Computed values

Calculations on Ag2IBr (Imm2) with revTPSS (remark: doubtful: it includes the strain energy of another functional's geometry) yield a ΔE relative to the P4/nmm configuration of -0.833 meV per atom.

With MS2, we obtain for trigonal tellurium (+1.5% (10-10) biaxial strain) an average volume per atom of 33 Å³/atom. Experimentally, unstrained Te (P3121) has a volume of 34.00 Å³/atom (diffraction).

Calculations on KInClBr (Amm2, #38) with LDA (remark: doubtful: it includes the strain energy of another functional's geometry) yield a heat of formation of -1.4 eV atom⁻¹.

With GGA-PBE, we obtain for hafnium titanate (Pc, #7) a static ε_r of 27. In the lab, HfTiO4 (alloy, Pbcn) shows a static permittivity of 33 (293 K, dielectric measurement at 1 kHz).

With non-SCC DFTB (tight binding), we obtain for w-boron nitride (+3% strain applied along the [0001] axis) an energy difference ΔE with respect to the unstrained lattice of 10.81 meV per atom and an axial stress under uniaxial loading (tensile positive) of 16.91 GPa.

With PBE+U, we obtain for Eu2Cu3P4 (Ibam, #72) a heat of formation of -0.7 eV atom⁻¹.

Calculations on Ca2ZrSnO6 (Amm2, #38) with SevenNet-l3i5 (machine-learned potential) yield an average volume per atom of 14 Å³/atom.

Calculations on Mg2Ni3Ga (R-3m, #166) with SevenNet-l3i5 (machine-learned potential) yield a VRH shear modulus G of 43.42 GPa, an isotropic Young's modulus in the Voigt–Reuss–Hill (VRH) scheme of 115.5 GPa, an elastic stiffness coefficient c11 of 172.1 GPa, an elastic stiffness coefficient c12 of 78.55 GPa, an elastic stiffness coefficient c13 of 82.86 GPa and an elastic stiffness coefficient c33 of 190.6 GPa.

With GGA-PBE, we obtain for In3GaAs4 (Pm, #6) a volumetric mass density of 5.270 g/cm3, an average nearest-neighbor distance ⟨d_NN⟩ of 2.588 Å, a lattice parameter a of 7.054 Å, a b lattice parameter of 4.287 Å, a lattice parameter c of 7.438 Å and a β (conventional cell) of 90.01 °.

Calculations on PbSi4C3Ge2 (P3m1, #156) with GFN1-xTB (tight binding) (remark: without LO-TO splitting) yield a highest phonon wavenumber at q = 0 (without LO–TO splitting) of 666 1/cm.

Calculations on SbGa2PAs2 (Cm) with r²SCAN yield an average volume per atom of 24 Å³/atom.

With MS2, we obtain for CaSrSn2O6 (P4/mmm, #123) a CBM effective mass of 0.22 m₀.